Calculated properties

UAsS (space group P4/nmm) | r²SCAN | volume: 21.4 Å³/atom; vs measured: volume = 20.18 Å³/atom (diffraction)